Calculated properties

Calculations on Pt$_{3}$Cu$_{2}$Al$_{10}$ in I4/mmm with HISS yield a N(E) within ~0.4 eV of E$_{F}$ of 0.298 states/eV per atom. With TASK, we obtain for a neutral S-site vacancy (site 3 of 4) in ordered Cd$_{0.25}$Zn$_{0.75}$S in Cm (periodic cell with 32 atoms) a theoretical largest energy gap near the Fermi level of 2.409 eV and a theoretical electronic gap between occupied and empty levels of 2.409 eV. Experimentally, Cd0.25Zn0.75S (alloy, P63mc) has a band gap of 3.2 eV (film, optical absorption). Calculations on a neutral Sr-site vacancy (site 2 of 2) in Sr$_{3}$Ti$_{2}$SnO$_{9}$ in P$\bar{3}$m1 (periodic cell with 30 atoms) with DFT (r2SCAN) yield an average outward displacement of the defect's nearest neighbors of 0.039 angstrom and a maximum atomic displacement in the host lattice of 0.110 angstrom. Calculations on a neutral Zr antisite on the Hf site (site 4 of 4) in Hf$_{4}$ZrS$_{8}$Te$_{2}$ in P3m1 (periodic cell with 45 atoms) with rev-vdW-DF2 (remark: doubtful) yield a N(E) within ~0.4 eV of E$_{F}$ of 0.242 states/eV per atom. Calculations on the neutral Te self-interstitial in Y$_{8}$GeP$_{3}$Te$_{4}$ in R$\bar{3}$m (periodic cell with 32 atoms) with DFT (r2SCAN) yield a maximum atomic displacement in the host lattice of 2.674 angstrom. With hybrid DFT (HSE06), we obtain for the (11-20) surface of CoNiCu2 in R-3m (3.7 Å film) (remark: doubtful: the cells may be in different spin or electronic states, so their differences needn't come from the stated change) a WF of 4.20 eV. Calculations on a (11$\bar{2}$0)-oriented surface of PdAuSnBi in P3m1 (6.4 Å thin film) with SCAN+rVV10 (remark: doubtful) yield a N(E) within ~0.2 eV of E$_{F}$ of 0.643 states/eV per atom. Calculations on Hf$_{2}$SnGeO$_{8}$ in I$\bar{4}$m2 with hybrid DFT (HSE06) yield a density ρ of 7.688 g/cc, a mean NN distance of 1.877 angstrom, an a-axis lattice constant of 6.700 angstrom, a c of 6.507 angstrom, an average bond length from Ge to its 4 closest atoms of 1.750 angstrom and an average bond length from Sn to its 4 closest atoms of 1.912 angstrom. Calculations on an O-on-F substitution (site 1 of 3) in CuZnF$_{5}$ in C2/c (substitution level 1/20) with DFT (r2SCAN) (remark: not the ground state; doubtful: the cell isn't fully relaxed) yield an energy of substitution of 2.71 eV. Calculations on BaSr3Mg2S4Br4 in Amm2 with DFT (r2SCAN) yield an average volume per atom of 27.7 Å^3/atom. Calculations on a neutral Sn-site vacancy in CuAuSn in F$\bar{4}$3m (periodic cell with 24 atoms) with DFT (LDA) (remark: doubtful) yield a N(E) within ~0.4 eV of E$_{F}$ of 0.379 states/eV per atom. Calculations on ordered Si$_{0.5}$Ge$_{0.3}$Sn$_{0.2}$ in Cm with PET-OMAD-S (machine-learned potential) yield an average volume per atom of 23.3 Å^3/atom. Calculations on Ga6Al4As5P3Sb2 in C2 with DFT (r2SCAN) yield an electron band mass of 0.13 m0. Calculations on a (010)-oriented surface of La$_{2}$NiAgZn in P2$_{1}$/m (9.0 Å thin film) with HISS+SOC (remark: doubtful: it includes the strain energy of another functional's geometry) yield an E$_{surf}$ of 0.97 J/m2. Calculations on a neutral Y-site vacancy (site 2 of 2) in Y$_{2}$ScInN$_{4}$ in C2/m (periodic cell with 32 atoms) with HISS yield a theoretical largest energy gap near the Fermi level of 0.953 eV, a theoretical electronic gap between occupied and empty levels of 0.000 eV, a net μ$_{spin}$ per cell of 3 μB and a maximum spin magnetic moment on a single atom of 0.564 μB. Calculations on Au$_{2}$SnBi in P$\bar{6}$m2 with HISS yield a theoretical energy band gap of 0.00 eV. With DFT-PBEsol, we obtain for Sr$_{6}$HfO$_{8}$ in Fm$\bar{3}$m a shear modulus (VRH average) of 59.20 GPa, an E$_{VRH}$ of 146.8 GPa, a C$_{11}$ of 179.0 GPa, a C$_{12}$ of 51.53 GPa, a C$_{44}$ of 56.36 GPa and a Poisson's ratio (Hill) of 0.240. Calculations on a neutral Al vacancy (next to 8 Al and 4 Mo) in TiMoAl4 in I-4m2 (48-atom cell) with SG4 yield a N(E) within ~0.4 eV of E$_{F}$ of 0.633 states/eV per atom. Calculations on a Si-on-Ga substitution in La$_{4}$GaSn$_{3}$ in Pmm2 (substitution level 1/4) with HISS yield a N(E) within ~0.4 eV of E$_{F}$ of 0.617 states/eV per atom. Calculations on C substituting for N (next to 2 Ga and 2 In) in InGa4N5 in Imm2 (1 in 15) with hybrid DFT (HSE06) yield a theoretical largest energy gap near the Fermi level of 1.110 eV, a theoretical electronic gap between occupied and empty levels of 1.110 eV, a net μ$_{spin}$ per cell of 1 μB and a maximum spin magnetic moment on a single atom of 0.436 μB. Measurements on In0.20Ga0.80N (alloy, P63mc) find a band gap of 2.4 eV (film, 298 K, n-type, corrected for Fermi energy using interpolated electron mass, resonant Raman scattering). Calculations on NbRhCoGa in F$\bar{4}$3m with BEEF-vdW yield a N(E) within ~0.2 eV of E$_{F}$ of 0.368 states/eV per atom, an average v$_{F}$ of 2.074 10⁵ m/s, a spin polarisation near the Fermi level of 24.82 % and a maximum spin magnetic moment on a single atom of 1.420 μB. With hybrid DFT (HSE06), we obtain for a neutral Y-site vacancy in YCoGe in P4/nmm (relative to the pure elements, supercell of 24 atoms) (remark: doubtful: it includes the strain energy of another functional's geometry) an E$_{form}$ of 3.78 eV. With r2SCAN+rVV10, we obtain for CoPtNiAl$_{3}$ in P4/mmm a N(E) within ~0.4 eV of E$_{F}$ of 0.414 states/eV per atom. With mBEEF, we obtain for MgCdSSe in Pm (remark: doubtful: it includes the strain energy of another functional's geometry) a ΔE$_{f}$ of -1.12 eV per atom.